formula, space group, case, theory, result, expt.
hexagonal indium(III) phosphide, P63mc, keeping the InAs lattice, CHGNet 0.3.0 (machine-learned potential), Voigt–Reuss–Hill shear modulus 13.55 GPa; Young's modulus E in the Hill approximation 35.54 GPa; elastic stiffness coefficient c11 49.87 GPa; elastic stiffness coefficient c12 24.53 GPa; elastic stiffness coefficient c13 21.30 GPa; elastic stiffness coefficient c33 48.61 GPa, "unstrained InP (F-43m): shear modulus = 34 GPa, Young's modulus = 89 GPa"
rhombohedral CaNiO2, R-3m, -, MACE-MPA-0 (machine-learned potential), Voigt–Reuss–Hill shear modulus 88.82 GPa; Young's modulus E in the Hill approximation 221.6 GPa; elastic stiffness coefficient c11 270.0 GPa; elastic stiffness coefficient c12 104.2 GPa; elastic stiffness coefficient c13 71.26 GPa; elastic stiffness coefficient c33 282.5 GPa, -
cuprite (copper(I) oxide), -, -, PET-OMAD-S (machine-learned potential), Voigt–Reuss–Hill shear modulus 3.92 GPa; Young's modulus E in the Hill approximation 11.63 GPa; elastic stiffness coefficient c11 124.9 GPa; elastic stiffness coefficient c12 124.3 GPa; elastic stiffness coefficient c44 11.72 GPa; Poisson's ratio (Hill) 0.484, "shear modulus = 10.35 GPa (Cu2O type, Hill average from single-crystal elastic constants, ultrasonic pulse), Young's modulus = 30.12 GPa (cuprite, 293 K), C11 = 121 GPa (cuprite, simple cubic, quoted earlier experiment), C12 = 105 GPa (cuprite, simple cubic, quoted earlier experiment), C44 = 12.1 GPa (pulse-echo), Poisson's ratio = 0.454 (single crystal, ultrasonic)"
orthorhombic Mg3CdS3Se, Amm2, -, PBE, "Voigt–Reuss–Hill shear modulus 18.19 GPa; Young's modulus E in the Hill approximation 48.85 GPa; Poisson's ratio (Hill) 0.343; aggregate compressional wave velocity VP 5.007 km s⁻¹; speed of sound (shear waves, polycrystal) 2.451 km s⁻¹", -
Mo6PtAl, Pm-3, -, PBEsol, Voigt–Reuss–Hill shear modulus 129.1 GPa; Young's modulus E in the Hill approximation 333.6 GPa; elastic stiffness coefficient c11 513.5 GPa; elastic stiffness coefficient c12 144.3 GPa; elastic stiffness coefficient c44 101.3 GPa, -
tetragonal Sr2HfZrO6, P4/mmm, -, MACE-MPA-0 (machine-learned potential), Voigt–Reuss–Hill shear modulus 93.39 GPa; Young's modulus E in the Hill approximation 234.5 GPa; elastic stiffness coefficient c11 324.2 GPa; elastic stiffness coefficient c12 77.34 GPa; elastic stiffness coefficient c13 77.39 GPa; elastic stiffness coefficient c33 324.3 GPa, -
trigonal Tl2Ga2SSe3, P3m1, -, PBE+D3(BJ), Voigt–Reuss–Hill shear modulus 15.11 GPa; Young's modulus E in the Hill approximation 38.37 GPa; elastic stiffness coefficient c11 67.46 GPa; elastic stiffness coefficient c12 19.67 GPa; elastic stiffness coefficient c13 12.01 GPa; elastic stiffness coefficient c33 38.88 GPa, -
zinc-blende GaP, F-43m, -, PBE, Voigt–Reuss–Hill shear modulus 51.16 GPa; Young's modulus E in the Hill approximation 125.3 GPa; elastic stiffness coefficient c11 124.2 GPa; elastic stiffness coefficient c12 51.59 GPa; elastic stiffness coefficient c44 64.41 GPa, "shear modulus = 58 GPa (zincblende, isotropic polycrystal average), Young's modulus = 140 GPa, C11 = 141 GPa, C12 = 62.03 GPa (zinc blende, 300 K), C44 = 70.3 GPa (298 K)"
NbO, Pm-3m, -, MACE-MPA-0 (machine-learned potential), Voigt–Reuss–Hill shear modulus 95.95 GPa; Young's modulus E in the Hill approximation 254.8 GPa; elastic stiffness coefficient c11 457.4 GPa; elastic stiffness coefficient c12 141.0 GPa; elastic stiffness coefficient c44 67.83 GPa; Poisson's ratio (Hill) 0.328, -
rhombohedral Pd2Co3Si10, R-3m, -, PET-OMat-S (machine-learned potential), Voigt–Reuss–Hill shear modulus 44.07 GPa; Young's modulus E in the Hill approximation 119.3 GPa; elastic stiffness coefficient c11 206.0 GPa; elastic stiffness coefficient c12 97.84 GPa; elastic stiffness coefficient c13 111.3 GPa; elastic stiffness coefficient c33 170.0 GPa, -
alpha-PbO2-type zinc difluoride, -, -, revPBE+D3, "Voigt–Reuss–Hill shear modulus 23.31 GPa; Young's modulus E in the Hill approximation 64.94 GPa; Poisson's ratio (Hill) 0.393; aggregate compressional wave velocity VP 5.172 km s⁻¹; speed of sound (shear waves, polycrystal) 2.174 km s⁻¹; elastic Debye temperature θD 323.4 K", "ZnF2 (rutile, P42/mnm): shear modulus = 39.37 GPa (296 K, Hill average from single-crystal elastic constants, ultrasonic pulse), Poisson's ratio = 0.341 (298 K, Hill average of single-crystal constants, ultrasonic pulse), longitudinal speed of sound = 5.643 km/s (296 K, isotropic Hill average from single-crystal elastic constants, ultrasonic pulse), transverse speed of sound = 2.818 km/s (298 K, Hill average of single-crystal constants, ultrasonic pulse), Debye temperature = 294 K (from Moessbauer effect, Zn-67 Moessbauer)"
trigonal Co2NiCu3, P-3m1, -, MACE-MPA-0 (machine-learned potential), Voigt–Reuss–Hill shear modulus 65.31 GPa; Young's modulus E in the Hill approximation 172.0 GPa; elastic stiffness coefficient c11 281.1 GPa; elastic stiffness coefficient c12 117.7 GPa; elastic stiffness coefficient c13 80.44 GPa; elastic stiffness coefficient c33 289.2 GPa, -